Crystal & Space group & System & Method & Remark & Result & measured \\
\hline
AgTlO$_{2}$ & R-3m & - & GGA-PBEsol & without LO-TO splitting & top zone-centre optical mode 532 1/cm & - \\
ZrCu$_{3}$S$_{4}$ & P-43m & -1.5% (001) biaxial strain & r²SCAN & - & ρ$_{calc}$ 4.095 g/cm³; mean nearest-neighbor separation 2.388 Å; minimum first-shell coordination distance d$_{min}$ of Cu 2.386 Å; first-shell Cu bond distance (max.) 2.388 Å; lattice strain Δd/d$_{0}$ of the (001) planes 0.470 % & - \\
UPdGa & P-62m & - & GGA-PBEsol & - & cell length a 6.763 Å; lattice constant c 4.193 Å; ρ$_{calc}$ 12.42 g/cm³; mean nearest-neighbor separation 2.727 Å & - \\
PtCo$_{4}$Ni$_{3}$ & P3m1 & - & GGA-PBEsol & - & minimum optical phonon frequency ω$_{min}$ at the Γ point (imaginary modes negative) 48.00 1/cm & - \\
Ba$_{4}$ZrTaRu$_{2}$O$_{12}$ & R-3m & - & r²SCAN & - & volume per atom 14.3 Å³ per atom & - \\
C$_{3}$H$_{3}$BrN$_{2}$O$_{3}$ & P2$_{1}$/m & +1% biaxial strain parallel to (001), zero out-of-plane strain & r2SCAN+D3(BJ) & - & calculated E$_{g}$ (direct) 3.359 eV & - \\
TiPtAl$_{2}$ & P2$_{1}$/m & - & PET-OMat-S (machine-learned potential) & - & volume per atom 15.4 Å³ per atom & - \\
MgCu2-type ErAl$_{2}$ & - & - & GGA-PBEsol & - & spin polarization near the Fermi level -75.67 %; maximum spin magnetic moment on a single atom 2.482 μ_B & ordered moment 8.3 μB (for Er, neutron powder diffraction) \\
Ti$_{3}$Mo$_{5}$ & P4/mmm & - & GGA-PBEsol & - & B$_{0}$ 203 GPa & - \\
Mn4C2PSe & P-6m2 & - & r²SCAN & - & polycrystalline shear wave velocity 3.431 km s⁻¹; θ$_{D}$^el 500.8 K & - \\
CoRuFe$_{16}$ & C2/m & - & GGA-PBEsol & - & average nearest-neighbor distance at the 12-coordinate Fe site 2.423 Å & - \\
Zr$_{6}$GeBi$_{2}$ & P-62m & P-62m configuration, 50% heteroatomic pairs & GGA-PBEsol & - & volume per atom 22.0 Å³ per atom & - \\
Zr6C3N & C2 & - & GGA-PBEsol & - & mean density of states in a window of roughly ±0.2 eV centred on E$_{F}$ 0.485 states/eV per atom & - \\
Mg4SnTe5 & Imm2 & - & HSE & - & calculated E$_{g}$ (direct) 2.015 eV & - \\
LiCoFeO3 & C2 & - & r²SCAN & - & volume per atom 8.7 Å³ per atom & - \\
C$_{4}$H$_{12}$Cl$_{2}$CoN$_{20}$ & P4nc & - & r²SCAN & - & minimum optical phonon frequency ω$_{min}$ at the Γ point (imaginary modes negative) 48.42 1/cm & - \\